Crystal	Space group	System	Method	Remark	Result	measured
Ca2SnTiO6	P4/mmm	-	mBJ	-	hole mass (harmonic mean over directions) 1.436 m_e	-
WP2	Pa-3	-	optB86b-vdW	-	density of states within about 0.4 eV of the Fermi level 1.304 states/eV per atom	-
AgRb$_5$Te$_3$	P-62m	-	GLLB-SC	-	theoretical band gap 3.57 eV	-
Sc$_2$CdS$_4$	P1	-	LDA	-	volume 24.4 Å³ per atom	-
GaInSeTe	R3m	-	PBE+D3(BJ)	-	volume 29.4 Å³ per atom	-
LuScO$_3$ (lutetium scandate)	R3m	-	PBEsol	-	static permittivity 17.2	-
hcp Zn	P63/mmc	+0.75% biaxial strain in the (11-20) plane	vdW-DF	-	density of states within about 0.2 eV of the Fermi level 0.208 states/eV per atom; mean Fermi velocity 13.24 10⁵ m/s; energy relative to the unstrained cell 1.340 meV/atom; mean in-plane stress, positive in tension 1.800 GPa	-
SnGeO$_2$	P4/nmm	biaxially strained by -0.8% in the (001) plane	HSE06@PBE	-	theoretical band gap 1.44 eV	-
LaLuO$_3$ (lanthanum lutetium oxide)	C2/m	+2% uniaxial deformation along [100]	PBEsol	-	theoretical band gap 3.70 eV	unstrained LaLuO3 (perovskite, Pnma): optical gap 5.6 eV
Ge$_2$AsP	-	free-standing 2D crystal, +4.5% equibiaxial in-plane strain	HSE06	doubtful	ionization potential 5.72 eV	-
Al$_3$GaS$_4$	I-42m	-	HSE06	-	theoretical band gap 0.00 eV	-
TlGaTe$_2$ (thallium gallium telluride)	P-6m2	-	PBE+D3(BJ)	-	density of states within about 0.2 eV of the Fermi level 0.104 states/eV per atom	-
Si$_2$GeSn	P-6m2	biaxially strained by -1.2% in the (0001) plane	PBEsol	-	volume 23.5 Å³ per atom	-
PbGeO$_2$	P4/nmm	-	rev-vdW-DF2	-	density 7.345 g/cm³; mean distance to the nearest neighbour 2.178 Å; lattice constant a 3.804 Å; lattice constant c 9.744 Å; mean distance from the Pb site to its 4 nearest neighbours 2.295 Å	-
HfTaN2	C2	-	r²SCAN	-	density 14.47 g/cm³; mean distance to the nearest neighbour 2.181 Å; lattice constant a 10.86 Å; lattice constant b 6.405 Å; lattice constant c 5.435 Å; β of the conventional cell 109.8 °	-
Ni$_3$Co$_3$FeMn	P-4m2	-	r2SCAN+rVV10	-	net moment 1.75 μB per atom	-
NbTaP$_2$	Imm2	biaxially strained by -2.4% in the (010) plane	PBE	-	volume 15.5 Å³ per atom	-
Zn$_4$GeSi$_3$As$_8$	P-4	-	PBE	-	mean electron mass 0.04 electron masses	-
AlGaS$_3$	Cm	-	PBEsol	-	mean electron mass 0.56 electron masses	-
WC-type niobium mononitride	-	external pressure of 4 GPa	PBEsol	-	density of states within about 0.2 eV of the Fermi level 0.118 states/eV per atom	-
AlB5N6	P-62m	-	GFN1-xTB (tight binding)	-	volume 10.3 Å³ per atom	-
GeSiO$_4$	Cmmm	external pressure of 6 GPa	r²SCAN	-	lattice constant a 6.000 Å; lattice constant b 6.060 Å; lattice constant c 2.764 Å; density 5.443 g/cm³; mean distance to the nearest neighbour 1.791 Å	-
delafossite ScCuO2	R-3m	-1.2% uniaxial strain along [0001]	PBE	-	volume 13.0 Å³ per atom	unstrained ScCuO2 (R-3m): volume 12.75 Å³/atom (diffraction)
anatase (titania)	-	biaxially strained by +1.5% in the (100) plane	PET-OMAD-S (machine-learned potential)	-	volume 11.5 Å³ per atom	unstrained TiO2 (I41/amd): volume 11.35 Å³/atom (298 K, diffraction)
Ru$_3$ThSi$_2$	P6/mmm	-	AM05	doubtful: it includes the strain energy of another functional's geometry	energy of formation -0.75 eV per atom	-
WMo$_2$TiTe$_8$	Pmm2	biaxially strained by -1.5% in the (010) plane	rev-vdW-DF2	-	volume 25.1 Å³ per atom	-
Sn$_2$Fe$_2$Cu	Pmma	-	PBE	-	largest spin moment on one atom 2.060 μB	-
anatase-type zirconium oxide	-	-	PBEsol	-	lowest optical phonon at the zone centre (negative if imaginary) 125.8 cm⁻¹; mean electronic relative permittivity 4.476; long-wavelength refractive index (mean over directions) 2.116; birefringence (extraordinary less ordinary index) -0.048	ZrO2 (phase not stated): refractive index 2.2 (average index), size of the birefringence 0.07; ZrO2 (tetragonal, P42/nmc): electronic permittivity 4.9 (orientation average)
Cd$_2$MgSe$_3$	Imm2	-	PBEsol	without LO-TO splitting	top optical phonon 277 cm⁻¹	-
Ga$_2$Ni$_2$CaLi	Cmcm	-	PBE	-	largest spin moment on one atom 0.000 μB	-
Ge$_2$Sc$_2$Se$_2$Te$_3$	Cm	-	PBEsol	-	mean distance from the Sc site to its 6 nearest neighbours 2.839 Å	-
Hf$_2$BaSrO$_6$	P4/mmm	-	LDA	-	energy of formation -3.78 eV per atom	-